Simulation summary

NbVRh2Pt2Zn2 [C222] was studied in HSE06, where its bulk modulus equals 215 GPa.
Within OFR2, Mg2Cd5Te7 [Imm2] (remark: doubtful: it includes the strain energy of another functional's geometry) is found to have a formation energy of -0.60 eV/atom.
ScTaP2 [I41/amd] was studied in r²SCAN+SOC, where its volume equals 17.0 Å³/atom.
Within HSE06, Cu2HgSnSe3Te [Cm] is found to have a formation energy of -0.35 eV/atom.
Within r²SCAN+D3(BJ)-ATM, Li5PS [P4/mmm] (+0.8% uniaxial strain along [001]) (remark: without LO-TO splitting) is found to have a highest-frequency Γ mode without LO–TO splitting of 497 cm^-1.
Within vdW-DF3-opt2, Cd2Al2Se3Te2 [P-3m1] is found to have a computed minimum vertical band gap of 0.926 eV.
Within rVV10, BaAg2PtAu [I4mm] (on the lattice of BaMg2PtAu) is found to have a density of states within about 0.2 eV of the Fermi energy of 0.360 states/eV per atom.
Ga4P3Sb [I-42m] was studied in HSE06, where its computed VBM–CBM gap equals 1.62 eV.
Within GLLB-SC, CaBeAsH [P3m1] is found to have a hole eff. mass (directional harmonic avg.) of 1.130 m0.
Within SCAN+rVV10, RbRhF6 [R-3m] is found to have a highest spin magnetic moment among all atomic sites of 1.229 Bohr magnetons.
SrMgPdGe2 [F222] was studied in mBEEF, where its volume equals 20.7 Å³/atom.
Within mBJ, Al5P4As [I-4] is found to have a computed minimum vertical band gap of 2.717 eV.
Within PBEsol, Nb3TiC2N2 [Pmm2] is found to have a lowest zone-center optical phonon frequency (negative if imaginary) of 131.1 cm^-1.
Within PET-OMat-S (machine-learned potential), VWRhPt [Pmmm] is found to have a volume of 14.6 Å³/atom.
Within DSH, MgAg2SnS4 [P-42m] (-1% biaxial strain in the (001) plane) is found to have a computed VBM–CBM gap of 2.25 eV.
Within HSE12s, Hg4S3Te [Amm2] is found to have a volume of 28.1 Å³/atom.
Within AM05, Pb2Si3Ge5 [R3m] (on the lattice of Sn2Si3Ge5) is found to have a density of states within about 0.2 eV of the Fermi energy of 0.134 states/eV per atom.
Within LDA, BiSbSeTe2 [P2/m] (+0.75% uniaxial strain along [010]) is found to have a volume of 30.1 Å³/atom.
Zr4GeSi [I422] (-1.5% biaxial strain in the (100) plane) was studied in r²SCAN+rVV10, where its density of states within about 0.2 eV of the Fermi energy equals 0.426 states/eV per atom, its ΔE vs. the undeformed cell equals 7.854 meV/atom and its average of the two in-plane principal stresses (tension taken as positive) equals -4.401 GPa.
Ti2RhC [P63/mmc] was studied in MACE-MPA-0 (machine-learned potential), where its lowest zone-center optical phonon frequency (negative if imaginary) equals 56.93 cm^-1.
TiNi2Ge [P63/mmc] was studied in r2SCAN, where its electron-phonon resistivity at 300 K equals 40.0 μΩ-cm.
rubidium tantalate (RbTaO3) [R-3] was studied in revTPSS (remark: doubtful: it includes the strain energy of another functional's geometry), where its formation energy equals -2.56 eV/atom.
SrCu [R-3m] (-1% uniaxial strain along [0001]) was studied in SevenNet-l3i5 (machine-learned potential) (remark: without LO-TO splitting), where its highest-frequency Γ mode without LO–TO splitting equals 200 cm^-1.
Experimentally, CsCdCl3 (hexagonal perovskite, P63/mmc) has an optical gap of 5.13 eV (nanostructure, diffuse reflectance UV-vis). Within DD-r²SCANH, cesium cadmium trichloride (CsCdCl3) [P63/mmc] is found to have a computed minimum vertical band gap of 7.016 eV.